Simulation summary

MoIr (P-6m2) by DFT (r2SCAN) -> density 16.15 g/cm³, mean distance to the nearest neighbour 2.744 Å, lattice constant a 2.770 Å, lattice constant c 4.459 Å, shortest distance from Ir to another atom 2.744 Å
TiSi3O8 (#115) by DFT (r2SCAN) -> lattice constant a 5.377 Å, lattice constant c 7.714 Å, density 1.937 g/cm³, mean distance to the nearest neighbour 1.625 Å, shortest distance from Ti to its first shell of neighbours 1.787 Å, longest distance from Ti to its first shell of neighbours 1.787 Å
BaMgSeTe (#160) by DFT (r2SCAN) -> volume 31.3 Å³/atom
Ti2N2O (#36) by WC (remark: doubtful) -> hole mass (harmonic mean over directions) 1.986 m_e
SnMgSeTe (#156) by DFT (r2SCAN) -> volume 33.8 Å³/atom
Mg3Cd3Zn2S8 (C2/m), at 3 GPa by PET-OMat-S (machine-learned potential) -> volume 18.0 Å³/atom
Pt3Ag (#65) by EAM (force field) -> volume 15.0 Å³/atom; vs experiment: Pt3Ag (Pm-3m): volume = 14.83 Å³/atom (diffraction)
Fe2CuNi (P3m1) by EAM (force field) -> elastic constant C44 31.11 GPa, Poisson's ratio (Hill average) 0.362, longitudinal speed of sound in a polycrystal 4.689 km/s, transverse speed of sound in a polycrystal 2.181 km/s, elastic Debye temperature 322.3 K
Al3As2Sb (#156) by PET-OMAD-S (machine-learned potential) -> elastic constant C44 29.76 GPa, Poisson's ratio (Hill average) 0.272, Vickers hardness (empirical estimate) 4.926 GPa, longitudinal speed of sound in a polycrystal 5.150 km/s, transverse speed of sound in a polycrystal 2.884 km/s, elastic Debye temperature 327.4 K
In3PAs2 (#44) by DFT-PBEsol -> lattice constant a 4.258 Å, lattice constant b 12.77 Å, lattice constant c 6.014 Å, density 5.334 g/cm³, mean distance to the nearest neighbour 2.578 Å
B3Al2P5 (#5) by DFT-PBE -> lowest optical phonon at the zone centre (negative if imaginary) 205.3 cm⁻¹, mean electronic relative permittivity 10.04, long-wavelength refractive index (mean over directions) 3.168
Sr2FeVO6 (#123), pressurized to 16 GPa by DFT-PBE -> density of states within about 0.2 eV of the Fermi level 0.244 states/eV per atom, spin polarisation near the Fermi level -40.85 %, largest spin moment on one atom 2.316 μB
ordered Ga0.5Al0.5P (#31), (001) in-plane biaxial strain of -1.5% by DFT-PBE -> volume 20.8 Å³/atom
SnSbBr (#156) by rVV10 (remark: doubtful: it relaxed to a cell whose proportions differ from the given one's by over 8%) -> elastic constant C44 -14.47 GPa
CoO2, 2D slab by DFT (r2SCAN) (remark: doubtful: the run may have ended in a false, metastable or unconverged electronic or spin state) -> density of states within about 0.2 eV of the Fermi level 0.661 states/eV per atom, spin polarisation near the Fermi level -99.97 %, largest spin moment on one atom 0.732 μB
FeCoB2 (#11), (010) in-plane biaxial strain of +2.4% by vdW-DF-C09 -> calculated band gap 0.00 eV
Sc4Mn2Al2Sn3 (#72) by DFT-PBE -> lattice constant a 8.192 Å, lattice constant b 18.56 Å, lattice constant c 5.911 Å
Ga3PAsSb (P3m1) by PET-OMAD-S (machine-learned potential) (remark: without LO-TO splitting) -> top optical phonon 346 cm-1
V2SbTe2 (#194) by DFT (LDA) -> density of states within about 0.2 eV of the Fermi level 0.908 states/eV per atom, spin polarisation near the Fermi level 21.96 %, largest spin moment on one atom 1.103 μB
alpha-YbH2, under uniaxial strain of +2% in the [100] direction by DFT-PBEsol (remark: doubtful) -> uniaxial stress, positive in tension 1.455 GPa
CaBGeN (#129) by optB88-vdW -> energy of formation -0.72 eV/atom
HfNbAl6 (#12) by PET-OMat-S (machine-learned potential) -> energy of formation -0.40 eV/atom
gamma-Si3N4 (#227) by DFT-PBEsol -> lowest optical phonon at the zone centre (negative if imaginary) 309.2 cm⁻¹, mean electronic relative permittivity 5.314; vs experiment: Si3N4 (amorphous): electronic permittivity = 3.8
Zr4Cr2C3N3 (#99), NM calculation by DFT-PBEsol -> density of states within about 0.4 eV of the Fermi level 0.718 states/eV per atom
IrCo2 (#164), +2.4% strain along the [0001] axis, no transverse cell relaxation by DFT (r2SCAN) (remark: not the ground state) -> density of states within about 0.2 eV of the Fermi level 1.012 states/eV per atom, mean Fermi velocity 3.666 10⁵ m/s, spin polarisation near the Fermi level -60.65 %, largest spin moment on one atom 2.053 μB
zinc-blende AlP, ε_biax = +2.25% in the (001) plane, all other strains zero by PET-OMAD-S (machine-learned potential) -> lowest optical phonon at the zone centre (negative if imaginary) 407.9 cm⁻¹
pyrite-type PtP2 by DFT-PBEsol -> static permittivity 22.1
TiNbRh4 (#216) by WC -> density of states within about 0.2 eV of the Fermi level 1.441 states/eV per atom
W2MoO9 (#65), (001) in-plane biaxial strain of -1.6% by DFT-PBEsol (remark: doubtful: the gap is so narrow that the bands may be inverted) -> mean electron mass 0.22 m_e
PdNi3Ge2Si2 (#6) by PW91 -> density of states within about 0.2 eV of the Fermi level 0.277 states/eV per atom
GaAlNP (P3m1), +4.5% shear strain between [11-20] and [1-100] by hybrid DFT (HSE06) (remark: doubtful: the step to a band edge, which was taken from another method's bands, may not hold here) -> calculated band gap 0.00 eV
Sb2SeTe2, 2D slab by WC -> mean electron mass 0.10 m_e